Computed values

* FrInO2 [I-42d]: DFT-HSE06 lattice parameter along the a axis 6.345 Å, c lattice constant 8.740 Å, density 6.981 g/cc, mean nearest-neighbour distance 2.322 Å, shortest interatomic distance d_min 2.056 Å
* Ti2V5W5 [P3m1]: DFT-r2SCAN lattice parameter along the a axis 4.368 Å, c lattice constant 10.78 Å
* TiNb3C2As2 [P3m1]: DFT-r2SCAN lattice parameter along the a axis 3.307 Å, c lattice constant 11.88 Å, density 7.384 g/cc, mean nearest-neighbour distance 2.322 Å, shortest interatomic distance d_min 2.189 Å
* rubidium iodate [Pmn2_1]: DFT-HSE06 lattice parameter along the a axis 6.465 Å, cell length b 4.563 Å, c lattice constant 6.516 Å, density 4.499 g/cc, mean nearest-neighbour distance 2.064 Å, shortest interatomic distance d_min 1.802 Å; vs experiment: RbIO3 (R3m): density = 4.56 g/cm³
* ordered Ta0.5Nb0.5Zn3 [P4/mmm]: DFT-r2SCAN lattice parameter along the a axis 3.894 Å, c lattice constant 7.788 Å, density 9.365 g/cc, mean nearest-neighbour distance 2.753 Å, average distance d_avg from Ta to the 12 nearest atoms 2.753 Å
* kesterite-type CZTSe, substitutional Cd on the Cu site (site 1 of 2), with 25% cadmium: DFT-r2SCAN lattice parameter along the a axis 5.824 Å, c lattice constant 11.54 Å, average distance from the dopant site to its 4 nearest neighbors 2.645 Å, relative change in mean atomic volume 5.911 %
* Cd2SeTe2Zn [Cm], substitutional As on the Se site, substituted fraction x = 1/6: DFT-r2SCAN lattice parameter along the a axis 7.645 Å, cell length b 13.26 Å, c lattice constant 7.225 Å, average distance from the dopant site to its 4 nearest neighbors 2.502 Å, relative change in mean atomic volume -0.248 %
* barium chromate(V) [R-3m], substitutional Ca on the Ba site (6-fold site), substituted fraction x = 1/6: DFT-r2SCAN lattice parameter along the a axis 5.699 Å, c lattice constant 21.07 Å, average distance from the dopant site to its 6 nearest neighbors 2.547 Å, relative change in mean atomic volume -2.767 %
* ilmenite-type sodium manganese trichloride: DFT-r2SCAN lattice parameter along the a axis 6.576 Å, c lattice constant 18.59 Å; vs experiment: a = 6.591, c = 18.627 Å (ilmenite type, single crystal, single-crystal X-ray diffraction)
* ordered MgSn0.5Si0.5N2 [I-4], substitutional Al on the Si site, -1.5% biaxial strain in the (001) plane, 1/4 doping: DFT-PBEsol lattice parameter along the a axis 4.642 Å, c lattice constant 9.103 Å, average distance from the dopant site to its 4 nearest neighbors 1.880 Å, relative change in mean atomic volume 1.434 %
* F6PdZn [R-3], substitutional Cd on the Zn site, substituted fraction x = 1/4: DFT-r2SCAN lattice parameter along the a axis 4.976 Å, c lattice constant 13.89 Å, average distance from the dopant site to its 6 nearest neighbors 2.192 Å, relative change in mean atomic volume 2.689 %
* beta-tungsten diphosphide: DFT-r2SCAN lattice parameter along the a axis 3.183 Å, cell length b 11.17 Å, c lattice constant 4.990 Å; vs experiment: a = 3.168, b = 11.165, c = 4.975 Å (295 K, X-ray diffraction, on the paper's own axes)
* C5Nb2Si2Zr [P3m1], substitutional Ge on the C site (next to 3 Nb and 1 Si), substituted fraction x = 1/20: DFT-r2SCAN lattice parameter along the a axis 3.314 Å, c lattice constant 14.07 Å, average distance from the dopant site to its 4 nearest neighbors 2.454 Å, relative change in mean atomic volume 2.570 %
* Y2Co12P7 [P-6], Sc substituting for Y (15-fold site), 1 in 4: DFT-r2SCAN (remark: doubtful: the cells may differ in a second way, such as a distortion that only some of them made, so their differences needn't come from the stated change) lattice parameter along the a axis 8.907 Å, c lattice constant 3.575 Å, relative change in mean atomic volume -1.506 %
* Co3Ni2 [R-3m]: DFT-r2SCAN lattice parameter along the a axis 2.465 Å, c lattice constant 30.37 Å, density 9.172 g/cc, mean nearest-neighbour distance 2.465 Å, shortest interatomic distance d_min 2.465 Å
* MgCrGaS4 [Imma], Br substituting for S (next to 1 Cr, 2 Ga and 1 Mg), 1 in 16: DFT-r2SCAN lattice parameter along the a axis 7.322 Å, cell length b 7.286 Å, c lattice constant 10.26 Å, average distance from the dopant site to its 4 nearest neighbors 2.738 Å, relative change in mean atomic volume 1.986 %
* AgF6RbSi [P312]: DFT-r2SCAN lattice parameter along the a axis 5.775 Å, c lattice constant 5.312 Å
* NaP3Zn4 [C2/m]: DFT-PBEsol lattice parameter along the a axis 6.882 Å, cell length b 3.976 Å, c lattice constant 10.81 Å, density 4.336 g/cc, mean nearest-neighbour distance 2.443 Å, average distance d_avg from Zn to the 3 nearest atoms 2.396 Å
* silicon ditelluride, substitutional Sn on the Si site in a sheet, substituted fraction x = 1/8: DFT-r2SCAN lattice parameter along the a axis 6.909 Å, cell length b 8.896 Å, height difference Δz between the highest and lowest atoms 3.935 Å, average distance from the dopant site to its 4 nearest neighbors 2.766 Å, change in the in-plane area per atom 1.324 %
* ZrMnPt2 [I-4m2]: DFT-PBEsol lattice parameter along the a axis 3.912 Å, c lattice constant 8.246 Å, density 14.12 g/cc, mean nearest-neighbour distance 2.766 Å, shortest interatomic distance d_min 2.766 Å
* Mg12In3Bi [P4/mmm]: DFT-r2SCAN lattice parameter along the a axis 4.475 Å, c lattice constant 18.06 Å
* HfGe2SiO8 [C2/m]: DFT-HSE06 lattice parameter along the a axis 8.772 Å, cell length b 5.884 Å, c lattice constant 4.477 Å
* ordered Ba0.5Sr0.5Au2, slab cut parallel to the (100) plane, ~7 Å thick ({11-20} of the parent hexagonal lattice): DFT-PBEsol lattice parameter along the a axis 7.968 Å, cell length b 8.264 Å, mean nearest-neighbour distance 2.900 Å, height difference Δz between the highest and lowest atoms 4.767 Å
* Ti2ZnN [P63/mmc], Pb substituting for Ti, 1 in 16: DFT-r2SCAN lattice parameter along the a axis 3.020 Å, c lattice constant 13.56 Å, average distance from the dopant site to its 3 nearest neighbors 2.608 Å, relative change in mean atomic volume 2.969 %